r²SCAN run on Ir3RuO8 (R-3, no. 148) finished: lattice parameter along the a axis = 6.911 angstrom, cell parameter along the c axis = 8.466 angstrom, calculated density = 11.46 g/cm3, average nearest-neighbor distance = 1.992 angstrom
GGA-PBEsol run on CsAgC2 (P42/mmc, no. 131) finished: lattice parameter along the a axis = 5.235 angstrom, cell parameter along the c axis = 8.501 angstrom, calculated density = 3.774 g/cm3, average nearest-neighbor distance = 1.980 angstrom; vs expt.: a = 5.247 Å